DFT results

crystal, space group, case, experiment, functional, remark, result
Cd4HgTe5, R3m, at 8 gigapascals, -, Stillinger-Weber (force field), -, lowest zone-centre optic mode frequency (negative when imaginary) 23.39 cm^-1
L12 Pt3Ag, Pm-3m, -, volume = 14.83 Å³/atom (diffraction), AM05, -, average volume per atom 15.2 Å³ per atom
RhPt2, P-3m1, -, -, r2SCAN meta-GGA, -, stiffness matrix element C13 205.9 GPa; stiffness matrix element C33 412.8 GPa; stiffness matrix element C44 90.38 GPa; isotropic Poisson ratio (VRH) 0.353; longitudinal sound speed in the polycrystalline material 4.634 km/s; transverse elastic wave velocity in the polycrystal 2.207 km/s
Nb3Co2In3, P-62m, -, -, r2SCAN meta-GGA, -, D_calc 8.912 g/cc; mean NN distance 2.708 angstrom; lattice constant a 7.184 angstrom; c 3.089 angstrom; average Nb-site bond length (12 nearest neighbors) 2.894 angstrom
In2Ga2NSb3, Pmm2, -, -, rMS-RPBEl, -, formation energy 0.13 eV per atom
Mg3Ir2RuIn3, P-62m, -, -, DFT (PBEsol), -, average volume per atom 17.3 Å³ per atom
Ti2MoZr6N3, C2/m, -1% uniaxial strain along [010], -, DFT (PBEsol), -, lowest zone-centre optic mode frequency (negative when imaginary) 79.98 cm^-1
Rb2Na2HfS4, C222, -, -, HSE06 hybrid DFT, -, theoretical smallest valence-to-conduction band gap at the same k-point 3.867 eV
Au4Si, I-42m, [110] axis strained uniaxially by -4.5%, -, DFT (PBEsol), without LO-TO splitting, highest optical phonon frequency at Γ 337 cm^-1
Ca2AsCl, P4/mmm, -, -, DFT (PBEsol), -, lowest zone-centre optic mode frequency (negative when imaginary) 83.77 cm^-1
Ti3MoC3N, Amm2, -, -, SevenNet-l3i5 (machine-learned potential), -, G_Hill 144.0 GPa; Young's modulus (Voigt–Reuss–Hill average) 362.8 GPa; isotropic Poisson ratio (VRH) 0.260; longitudinal sound speed in the polycrystalline material 8.634 km/s; transverse elastic wave velocity in the polycrystal 4.920 km/s; Debye temperature from elastic constants 753.1 K
Zr3Pt2RhZn3, P-62m, -, -, WC, -, theoretical band gap 0.00 eV
Mg4ZnTe5, R3m, -, -, DFT (PBEsol), -, lowest zone-centre optic mode frequency (negative when imaginary) 23.21 cm^-1; average high-frequency dielectric constant 6.261; directionally averaged long-wavelength refractive index 2.502; Δn (ne − no) -0.052
NaScBi2O6, R3, -, -, r2SCAN meta-GGA, -, formation energy -1.89 eV per atom
NaAgCdPbO4, I-4, -, -, optB86b-vdW, -, average volume per atom 17.1 Å³ per atom
Cs3H2F, Immm, -, -, r2SCAN meta-GGA, -, formation energy -1.12 eV per atom